Compound	Symmetry	Case	Theory	Remark	Result	lab value
ZnS	P6<sub>3</sub>mc, #186	-1.2% uniaxial strain along [11-20]	Stillinger-Weber (force field)	-	volume 20 Å³/atom	unstrained ZnS (8-layer polytype, P63mc): volume 19.71 Å³/atom (diffraction)
CoNi2Sb8	P-1	-	r2SCAN meta-GGA	-	compression modulus 82 GPa	-
TaNbPt	Fmmm, #69	on the lattice of TaNbNi	HSEsol	-	density of states N(E) averaged over approximately E<sub>F</sub> ± 0.2 eV 0.600 states/eV per atom	-
CrFe<sub>5</sub>Al<sub>2</sub>	I4/mmm, #139	-1.2% uniaxial strain along [001]	r2SCAN meta-GGA	doubtful: it relaxed to a cell whose proportions differ from the given one's by over 8%	density of states N(E) averaged over approximately E<sub>F</sub> ± 0.2 eV 0.549 states/eV per atom; spin polarization ratio near the Fermi energy 1.60 %; largest local magnetic moment (spin contribution) 2.735 μB; orbital moment m<sub>orb</sub> of the most strongly magnetic element 0.050 μB; energy relative to the unstrained structure 0.167 meV atom⁻¹; σ<sub>uniaxial</sub> (tensile > 0) -1.027 GPa	-
rhombohedral LaFeO3	R-3c	-1% uniaxial strain along [11-20]	r2SCAN meta-GGA	-	strain averaged over the two transverse directions 0.295 %	-
Ni<sub>2</sub>CuSn<sub>4</sub>	R-3m, #166	+1% biaxial strain in the (0001) plane	r2SCAN meta-GGA	-	volume 19 Å³/atom	-
W	Fd-3m	+0.75% biaxial strain in the (001) plane	DFT-LDA	-	density of states N(E) averaged over approximately E<sub>F</sub> ± 0.2 eV 1.337 states/eV per atom; energy relative to the unstrained structure 0.774 meV atom⁻¹; half-trace of the in-plane stress tensor (compression negative) 1.203 GPa	-
ordered AuBTe<sub>0.25</sub>S<sub>0.25</sub>Se<sub>1.5</sub>	P1, #1	-	DFT (PBEsol)	-	E<sub>f</sub> 0.0 eV atom⁻¹	-